Computed values

Within r²SCAN, NaAlSi<sub>3</sub>O<sub>8</sub> (P-4, #81) is found to have a volume of 13.9 Å³/atom. Experiment gives NaAlSi3O8 (P-1) a volume of 12.77 Å³/atom (diffraction). Within r2SCAN+U, LiNi<sub>3</sub>Fe<sub>2</sub>O<sub>8</sub> (R-3m, #166) is found to have a density of 5.17 g/cm³ and an energy above competing phases of 48 meV/atom. Within r²SCAN, Rb<sub>2</sub>HgNiF<sub>6</sub> (Fm-3m, #225) is found to have a volume of 15.8 Å³/atom. Within GGA-PBE, CrNiSb (F-43m) is found to have a density of 7.55 g/cm³, an energy above competing phases of 164 meV/atom, a cohesive energy of 3.87 eV/atom and a states at Fermi level of 0.70 per eV per atom. Within r2SCAN+rVV10, Sr<sub>3</sub>La<sub>2</sub>W<sub>2</sub>O<sub>12</sub> (R-3, #148) is found to have a net moment of 0.00 μB/atom. RbMnCl<sub>4</sub> (R-3, #148) was studied in r2SCAN+U+rVV10, where its energy of formation equals -1.62 eV/atom. Within r²SCAN, ThV<sub>2</sub>O<sub>6</sub> (C2/m, #12) is found to have a calculated least direct gap of 0.85 eV. Within GGA-PBE, KB2F7 (C2) is found to have a density of 1.61 g/cm³, an energy above competing phases of 7 meV/atom and a cohesive energy of 5.08 eV/atom.